With r2SCAN+rVV10, we obtain for LaY2P3 in P-3m1 a volume of 24.3 Å³ per atom.

Calculations on BiAlSe2F4 in C2/m with r2SCAN+rVV10 yield a volume of 17.4 Å³ per atom.

With r2SCAN+U, we obtain for CaFeScO4 in P21/c a volume of 11.2 Å³ per atom.

With DFT-r2SCAN, we obtain for Cs4TeS5 in P2_1/m a volume of 45.0 Å³ per atom.

With DFT-r2SCAN, we obtain for Zr5B3 in P-3m1 a volume of 16.1 Å³ per atom.

With DFT-r2SCAN, we obtain for Ta2CuB2 in Immm a volume of 11.2 Å³ per atom.

With DFT-r2SCAN, we obtain for Cu13Si12O12 in C222 (no spin) a volume of 13.5 Å³ per atom.

Calculations on YFe10Ge2 in I4/mmm with DFT-r2SCAN yield a volume of 13.9 Å³ per atom.

With DFT-r2SCAN, we obtain for Ca2MnAlSi2 in P-3m1 a volume of 22.2 Å³ per atom.

Calculations on dicobalt carbide in Pnnm with DFT-r2SCAN yield a volume of 9.0 Å³ per atom. Experimentally, it has a volume of 9.38 Å³/atom (diffraction).

With DFT-r2SCAN, we obtain for TbZrVO6 in C2/c a volume of 11.7 Å³ per atom.

Calculations on TaVGe2 in P2_1 (no spin) with DFT-r2SCAN yield a volume of 15.5 Å³ per atom.